Computed values

orthorhombic Y3Rh2Sb3 (space group Cmcm, no. 63) | r²SCAN | volume 22.9 Å³ per atom
triclinic Sr3AlWN5 (space group P-1, no. 2) | r²SCAN | volume 16.9 Å³ per atom
trigonal BaIn2BiSb (space group P-3m1, no. 164) | r2SCAN+rVV10 | volume 36.3 Å³ per atom
orthorhombic SrY2ZnO5 (space group Imm2, no. 44) | r²SCAN | volume 13.6 Å³ per atom
monoclinic U2TiC2 (space group Pm, no. 6) | r²SCAN | volume 13.9 Å³ per atom
orthorhombic CoIn2AlO6 (space group Amm2, no. 38) | r²SCAN | volume 11.2 Å³ per atom
trigonal Cu2ZnGe2 (space group P-3m1, no. 164) | r²SCAN | volume 16.7 Å³ per atom
orthorhombic ZrTi2N4 (space group Pnma, no. 62) | r²SCAN | volume 10.3 Å³ per atom
orthorhombic MnGaAlTe4 (space group Pmn21, no. 31) | r2SCAN+rVV10 | volume 31.5 Å³ per atom
monoclinic Cu2B2O5 (space group C2/m, no. 12) | r2SCAN+U | volume 11.6 Å³ per atom
triclinic NiFeHfO5 (space group P-1, no. 2) | r2SCAN+U | volume 10.8 Å³ per atom
monoclinic AuSb2O6 (space group C2/m, no. 12) | r2SCAN+rVV10 | volume 13.0 Å³ per atom
orthorhombic nickel(II) orthosilicate (space group Imma, no. 74) | r2SCAN+U | volume 9.5 Å³ per atom [experiment: Ni2SiO4 (Pnma): volume = 10.11 Å³/atom (diffraction)]
hexagonal NbCrMnGaC2 (space group P-6m2, no. 187) | GGA-PBEsol | volume 11.1 Å³ per atom
monoclinic AuSbF2 (space group C2, no. 5) | r2SCAN+rVV10 | volume 17.4 Å³ per atom
Fe2Re4O16(S2)·12H2O (space group P-1) | r2SCAN+rVV10 | volume 11.9 Å³ per atom
orthorhombic dimanganese trioxide (space group Pnma, no. 62) | r²SCAN | volume 9.4 Å³ per atom [experiment: Mn2O3 (Ia-3): volume = 10.44 Å³/atom (diffraction)]
BaGa2O4 (space group Imm2) | r²SCAN | volume 16.0 Å³ per atom
monoclinic CaMnHf2Se6 (space group C2/m, no. 12) | r2SCAN+rVV10 | volume 25.7 Å³ per atom
monoclinic V2Au3P3 (space group P21/m, no. 11) | r2SCAN+rVV10 | volume 15.2 Å³ per atom
orthorhombic NiCuAuSe (space group Cmmm, no. 65) | r2SCAN+rVV10 | volume 15.9 Å³ per atom
triclinic Cu2Fe2WS5 (space group P1, no. 1) | r2SCAN+rVV10 | volume 17.1 Å³ per atom
orthorhombic PdPt2Au (space group Pmma, no. 51) | r²SCAN | volume 15.7 Å³ per atom
cubic ZrTaOs2 (space group Pm-3m, no. 221) | r²SCAN | volume 16.7 Å³ per atom